r2SCAN+rVV10 gives Pd3In [P63/mmc] an enthalpy of formation of -0.49 eV/atom. Experiment gives Pd3In (I4/mmm) a formation enthalpy of -212.6 kJ/mol (powder, 320 K, liquid-tin solution calorimetry). r2SCAN+rVV10 predicts that WMoIrNi [Pmmm] has an enthalpy of formation of -0.12 eV/atom.